Computed values

Formula; Space group; System; Theory; Remark; Result; measured
Sc₂FeTl₄Sn₂; I4/mmm; keeping the Sc₂FeAl₄Sn₂ lattice; r2SCAN; -; "electronic density of states near the Fermi level (within about 0.2 eV) 0.378 states/eV per atom; c11 242.8 GPa; c12 113.1 GPa; c13 150.0 GPa; c33 298.1 GPa; c44 -83.34 GPa"; -
ruthenium triiodide; C2/m; -; r²SCAN+rVV10; -; bulk modulus B 17 GPa; -
Sc₆AsN₅; P31m; -; r2SCAN; -; "crystallographic density Dx 3.628 g/cc; average nearest-neighbor distance ⟨dNN⟩ 2.133 Å; length of lattice vector a 6.364 Å; unit cell dimension c 5.411 Å; average distance from the Sc site to its first coordination shell 2.124 Å"; -
ordered In₀.₆₂₅Ga₀.₃₇₅As; C2/m; keeping the In₅Ga₃Sb₈ lattice; r²SCAN+rVV10; -; electronic density of states near the Fermi level (within about 0.4 eV) 0.414 states/eV per atom; -
Mo₅Ni₄; I4/mmm; uniaxial [110] strain of +1%; r2SCAN; -; V/N 13.3 Å^3/atom; -
ordered WSe₁.₆Te₀.₄; P3m1; -; rev-vdW-DF2; doubtful: the cell isn't fully relaxed; heat of formation -0.20 eV per atom; -
CaCo5; P6/mmm; +3.6% shear strain between [11-20] and [1-100]; PBEsol; -; net magnetic moment μ 1.29 Bohr magnetons per atom; -
Ni₆ZnPb; P6̄m2; -; AM05; doubtful: it includes the strain energy of another functional's geometry; heat of formation 0.06 eV per atom; -
NaAlSe₂; I4̄2d; -; SCAN+rVV10; -; conduction-band effective mass 0.24 m_0; -
nickel trialuminide; Pmmm; ε_biax = +0.8% in the (001) plane; r2SCAN; -; "electronic density of states near the Fermi level (within about 0.2 eV) 0.386 states/eV per atom; mean carrier speed at the Fermi energy 7.764 10⁵ m/s; strain-induced change in total energy 0.666 meV atom⁻¹; average of the two in-plane principal stresses (tension taken as positive) 0.938 GPa"; -
Mo4IrRhCu2; P4/mmm; -; PET-OMat-S (machine-learned potential); -; lowest zone-center optical phonon frequency (negative if imaginary) 103.1 1/cm; -
Mg2CuGaSe4; Aem2; -; PET-MAD-S 1.6 (machine-learned potential); -; V/N 24.1 Å^3/atom; -
K₃Ag₃SbAs; R3m; pressure: 6 GPa; HISS; -; "calculated lowest direct bandgap 1.550 eV; median energy of optical excitations 3.636 eV"; -
VNi₂; I4/mmm; -; HSE06; -; V/N 11.2 Å^3/atom; VNi2 (Immm): volume 11.57 Å³/atom (diffraction)
Ta₃Ni₄; I4/mmm; -; LDA; doubtful: it includes the strain energy of another functional's geometry; heat of formation -0.27 eV per atom; -
Sc₄Sb₃Se; Cmmm; -; SCAN; doubtful: it includes the strain energy of another functional's geometry; heat of formation -1.22 eV per atom; -
Ti₃TaTl₂C₂; P3m1; pressure: 6 GPa; PBEsol; -; V/N 14.5 Å^3/atom; -
Sc₄FeCo₃; P4/mmm; -; SevenNet-l3i5 (machine-learned potential); -; V/N 15.1 Å^3/atom; -
Pd₂AlGe; P2₁/c; -; r2SCAN; -; "crystallographic density Dx 8.261 g/cc; average nearest-neighbor distance ⟨dNN⟩ 2.501 Å; length of lattice vector a 6.729 Å; unit-cell parameter b 6.455 Å; unit cell dimension c 5.785 Å; lattice angle β of the conventional cell 90.18 °"; -
W₃Si₄; I4/mmm; -; r2SCAN; -; "length of lattice vector a 3.182 Å; unit cell dimension c 19.00 Å; crystallographic density Dx 11.46 g/cc; average nearest-neighbor distance ⟨dNN⟩ 2.576 Å"; -
BaFeS₂O₈; P3̄m1; uniaxial [0001] strain of +0.75%; PBEsol+DMFT; -; calculated band-gap energy 4.53 eV; -
GeBi₂Te₄; R3̄m; uniaxial [112̄0] strain of -2.4%; HSE06; -; calculated lowest direct bandgap 1.018 eV; unstrained GeBi2Te4 (R-3m): band gap 0.2 eV (0 K)
Ca₂FeNi₃P₄; P4̄m2; -; PBEsol; not the ground state; "electronic density of states near the Fermi level (within about 0.2 eV) 0.578 states/eV per atom; DOS spin polarization near EF 14.06 %; largest atomic spin magnetic moment 1.176 Bohr magnetons"; -
HfTiNi₂Cu₂In₂; P4̄m2; P4̄m2-type order, 67% pairs of dissimilar atoms; PBEsol; -; V/N 15.1 Å^3/atom; -